hexagonal lanthanum(III) chloride (space group No. 176), (0001) in-plane biaxial strain of -2.4%, no out-of-plane cell relaxation
functional: HSE06@PBE
calculated band gap: 6.9 eV
observed: unstrained LaCl3 (P63/m): optical gap = 6.53 eV (10 K, luminescence excitation spectrum)

hexagonal Se4 Ta1 W1 (space group No. 187), (0001) in-plane biaxial strain of +4.5%, no out-of-plane cell relaxation
functional: LDA
calculated band gap: 0.0 eV

trigonal Hg1 Se2 Te2 Zn3 (space group No. 156), +1.5% biaxial strain parallel to (0001)
functional: PBEsol+D3(BJ)
calculated band gap: 0.0 eV

hexagonal Se1 Sn1 Te1 (space group No. 186), in the MoSeTe lattice
functional: r2SCAN+rVV10
calculated band gap: 0.0 eV